Calculated properties

| compound | symmetry | system | functional | remark | result | experimental value |
|---|---|---|---|---|---|---|
| Co-Ag-Cu-Al compound CoAgCu$_{2}$Al$_{6}$ | P3m1 | - | PBEsol | - | theoretical E$_{g}$ 0.00 eV | - |
| C$_{5}$H$_{6}$N$_{2}$O$_{4}$ | P$\bar{1}$ | ε$_{biax}$ = +3% in the (010) plane | DD-RSH-CAM | - | theoretical minimum direct energy gap 7.782 eV | - |
| La-Y-In compound La$_{3}$YIn$_{4}$ | P4/mmm | +3% uniaxial strain parallel to [100] | MACE-MPA-0 (machine-learned potential) | - | elastic strain energy 1.118 meV atom⁻¹; longitudinal stress in uniaxial tension (+) or compression (−) 0.344 GPa | - |
| C$_{2}$H$_{9}$N$_{4}$Te$_{4}$P | Cc | - | rVV10 | - | volume 16.6 Å^3/atom | - |
| WInO4 | P-3m1 | - | vdW-DF | doubtful: it includes the strain energy of another functional's geometry | formation enthalpy -2.05 eV/atom | - |
| C$_{13}$H$_{16}$Ru | P$\bar{1}$ | - | r2SCAN0 | - | theoretical minimum direct energy gap 5.133 eV | - |
| Sn$_{2}$NbSSe$_{5}$ | P3m1 | 3 GPa | r2SCAN+rVV10 | - | DOS within ~0.2 eV of E$_{F}$ 0.251 states/eV per atom | - |
| C$_{7}$H$_{11}$NO$_{4}$ | P2$_{1}$ | - | r2SCAN+D3(BJ) | - | lattice parameter a 4.625 Å; b-axis length 14.47 Å; c-axis lattice parameter 5.446 Å; crystal density 1.598 g/cc; average nearest-neighbor distance ⟨d$_{NN}$⟩ 1.086 Å; β (conventional cell) 99.15 degrees | - |
| TaYN$_{2}$O | Pmc2$_{1}$ | 5 GPa | r2SCAN+rVV10 | - | theoretical E$_{g}$ 2.77 eV | TaYN2O (alloy, Pnma) at ambient pressure: band gap 2.1 eV (diffuse reflectance) |
| lithium niobate-type magnesium titanium trioxide | - | - | r2SCAN+rVV10 | doubtful: it includes the strain energy of another functional's geometry | formation enthalpy -3.32 eV/atom | MgTiO3 (R-3): formation enthalpy -1570 kJ/mol, or -3.26 eV/atom (298 K, Kubaschewski's thermochemical tables) |
| Y-Cu-Ga compound Y$_{5}$Cu$_{4}$Ga | P4/mmm | +2.4% strain along [001], no Poisson relaxation | PBEsol | - | theoretical E$_{g}$ 0.00 eV | - |
| Pt-Co-Ni compound Pt$_{2}$Co$_{5}$Ni$_{3}$ | P3m1 | 10 GPa | BEEF-vdW | - | theoretical E$_{g}$ 0.00 eV | - |
| V-Ta compound V$_{4}$Ta$_{5}$ | I4/mmm | - | PET-OMat-S (machine-learned potential) | - | lowest zone-center optical phonon frequency (negative if imaginary) 76.70 1/cm | - |
| Ca$_{2}$Co$_{2}$N$_{3}$ (calcium cobalt nitride) | C2/m | 10 GPa | PBEsol | - | volume 11.4 Å^3/atom | - |
| Ti-Co compound TiCo$_{5}$ | Cm | ε$_{biax}$ = +1.5% in the (010) plane | EAM (force field) | - | elastic strain energy 2.799 meV atom⁻¹; mean in-plane stress (negative in compression) 2.618 GPa | - |
| CsNaBr2 | P4/nmm | - | PET-OMAD-S (machine-learned potential) | - | formation enthalpy -1.74 eV/atom | - |
| SrAuAs | P-6m2 | at 0.5 GPa | r2SCAN | - | volume 24.7 Å^3/atom | - |
| AlGa$_{2}$BP$_{3}$Sb | P3m1 | ε$_{biax}$ = +0.75% in the (0001) plane | r2SCAN-L | - | theoretical E$_{g}$ 0.00 eV | - |
| Mo-Pt compound MoPt$_{3}$ | R$\bar{3}$m | - | HSEsol | - | DOS within ~0.2 eV of E$_{F}$ 0.575 states/eV per atom; average Fermi velocity 7.131 10⁵ m/s | - |
| lanthanum diantimonide | P4/nmm | - | PBEsol | - | crystal density 7.240 g/cc; average nearest-neighbor distance ⟨d$_{NN}$⟩ 3.201 Å; lattice parameter a 4.518 Å; c-axis lattice parameter 8.594 Å; mean distance d$_{avg}$ of the 9 nearest atoms from the La site 3.300 Å | - |
| MgZr3C | Pm-3m | - | r2SCAN | - | volume 19.4 Å^3/atom | - |
| caesium cyanide | Pmmn | - | MACE-MPA-0 (machine-learned potential) | - | lowest zone-center optical phonon frequency (negative if imaginary) 33.40 1/cm | - |
| antiperovskite SnBa$_{3}$O | Pm$\bar{3}$m | biaxially strained by +3.6% in the (110) plane, cell otherwise fixed | mBEEF | - | elastic strain energy 20.76 meV atom⁻¹; mean in-plane stress (negative in compression) 2.829 GPa | - |
| Pt$_{2}$PdSe$_{6}$ (platinum palladium selenide) | P$\bar{3}$1c | - | r2SCAN+D3(BJ) | - | formation enthalpy -0.40 eV/atom | - |